Simulation summary

Calculations on LiZrIrPb in F-43m with DFT-PBEsol yield a bulk modulus of 140 GPa. With r2SCAN+D3(BJ), we obtain for CuAu-ordered CuInS2 (-0.5% biaxial strain in the (001) plane) a volume of 20.9 Å³ per atom. Measurements on unstrained CuInS2 (I-42d) find a volume of 21.22 Å³/atom (diffraction).